Simulation summary

LDA gives LaYO3 (P3m1) a computed smallest direct gap of 4.295 eV.
r²SCAN gives clinopyroxene CaCoSi₂O₆ (+2% uniaxial strain along [010]) a volume of 11.1 Å³ per atom. In experiments on unstrained CaCoSi2O6 (C2/c), the volume is 11.09 Å³/atom (diffraction).
PBEsol gives Zn₅S₄Se (I4̄m2) (+1.2% biaxial strain in the (001) plane) a mean electron mass of 0.15 electron masses.
PET-OMat-S+D3(BJ) (machine-learned potential) predicts that HgZn₃Se₄ (P3m1) has a lowest optical phonon at the zone centre (negative if imaginary) of 24.55 cm⁻¹.
PBEsol predicts that TiSi₂O₆ (C2) has a computed smallest direct gap of 4.347 eV.
HSE06 predicts that Zn₅S₃SeTe (Imm2) (-1.5% biaxial strain in the (001) plane) has a computed smallest direct gap of 2.150 eV.
PBEsol gives Fe₂ZrSi₂ (I4/mmm) a density of 6.409 g/cm³, a mean distance to the nearest neighbour of 2.359 Å, a lattice constant a of 3.808 Å, a lattice constant c of 9.261 Å and a mean distance from the Fe site to its 4 nearest neighbours of 2.213 Å.
PBEsol gives alpha-titanium aluminum carbide 312 (-3% biaxial strain in the (0001) plane) an energy relative to the unstrained cell of 31.30 meV/atom and a mean in-plane stress, positive in tension of -13.98 GPa.
SCAN predicts that Ni₂AuBi (Fm3̄m) has a computed band gap of 0.00 eV.
MACE-MPA-0 (machine-learned potential) gives IrFe₂Ni (P3m1) a lowest optical phonon at the zone centre (negative if imaginary) of 31.90 cm⁻¹.
PBEsol predicts that zirconium silicon sulfide (ZrSiS) (P4/nmm) (-2.4% biaxial strain in the (001) plane) has a lattice constant a of 3.438 Å, a lattice constant c of 8.147 Å, a density of 5.220 g/cm³, a mean distance to the nearest neighbour of 2.544 Å, a shortest distance from Si to its first shell of neighbours of 2.431 Å and a longest distance from Si to its first shell of neighbours of 2.785 Å. Measurements on unstrained ZrSiS (P4/nmm) find a = 3.55, c = 8.07 Å (diffraction). Measurements on unstrained ZrSiS (tetragonal, P4/nmm) find a density of 4.91 g/cm³ (directly measured density).
r²SCAN predicts that ThIr₂Si₂ (P4/nmm) (-1.5% biaxial strain in the (001) plane) has a lattice constant a of 4.114 Å, a lattice constant c of 10.08 Å, a density of 13.09 g/cm³, a mean distance to the nearest neighbour of 2.576 Å, a shortest distance from Si to its first shell of neighbours of 2.432 Å and a longest distance from Si to its first shell of neighbours of 2.438 Å.
WC predicts that layered perovskite Na₂La₂Ti₃O₁₀ (at 4 GPa) (remark: doubtful) has a hole mass (harmonic mean over directions) of 1.512 m_e.
LDA gives GaBi (F-43m) (on the lattice of GaSb) (remark: without LO-TO splitting) a top optical phonon of 213 cm⁻¹.
r²SCAN+D3(BJ) gives cadmium iodide (CdI₂) (P4₂/nmc) a mean electron mass of 0.27 electron masses.
PBEsol predicts that LaTaO₂S₂ (R3̄m) has a hole mass (harmonic mean over directions) of 0.774 m_e.
PBE+D3(BJ) gives copper peroxide (CuO₂) (Cmcm) an energy of formation of -0.02 eV per atom.
PBE predicts that InGaNSb (R3m) (+2% biaxial strain in the (0001) plane, other dimensions held) has a density of states within about 0.2 eV of the Fermi level of 0.197 states/eV per atom and a mean in-plane stress, positive in tension of 2.650 GPa.
HSE06 predicts that Bi₂CoAlO₆ (R3) has a computed band gap of 3.01 eV.
LAK predicts that 3C-SiC (F-43m) has a computed smallest direct gap of 5.521 eV. As measured, it has a smallest direct gap of 6.0 eV (3C, 298 K).
PET-MAD-S 1.6 (machine-learned potential) predicts that TiRu₂Ag (P4/mmm) (remark: without LO-TO splitting) has a top optical phonon of 245 cm⁻¹.
PW91 gives WC-type VN (P-6m2) a mean Fermi velocity of 2.435 10⁵ m/s.
PBE predicts that BiAlO₃ (R32) has a lowest optical phonon at the zone centre (negative if imaginary) of 72.44 cm⁻¹.
LDA (VWN) gives AuMn2NiO4 (Pmmm) a net moment of 1.11 μB per atom.
r²SCAN predicts that rutile titanium dioxide (+1% biaxial strain in the (001) plane) (remark: without LO-TO splitting) has a top optical phonon of 794 cm⁻¹. Experimentally, unstrained TiO2 (rutile, P42/mnm) has a highest zone-centre phonon of 826 cm⁻¹ (single crystal, B2g mode).
PBEsol gives Mg₂CdZn₃O₆ (R3) (+1.2% uniaxial strain along [0001]) a computed smallest direct gap of 1.171 eV.
EAM (force field) predicts that TiWCo₆ (P4/mmm) has a bulk modulus of 170 GPa.
vdW-DF-C09 predicts that LuCuSn (P63mc) (+1.6% biaxial strain in the (10-10) plane, other dimensions held) has a computed band gap of 0.00 eV.
GLLB-SC predicts that Ga₃Al₃P₂As₄ (P3m1) (+1.12% shear strain between [1-100] and [0001]) has a hole mass (harmonic mean over directions) of 0.241 m_e.
HSE06@PBE gives bismuth chloride (BiCl₃) (C2/m) (on the lattice of BiBr3) a computed smallest direct gap of 4.113 eV.
PET-MAD-S 1.6 (machine-learned potential) gives HfNbN₂ (Ama2) a bulk modulus of 231 GPa.
LDA predicts that BST50 (BaSrTi₂O₆) (Pmm2) has a mean electron mass of 0.62 electron masses.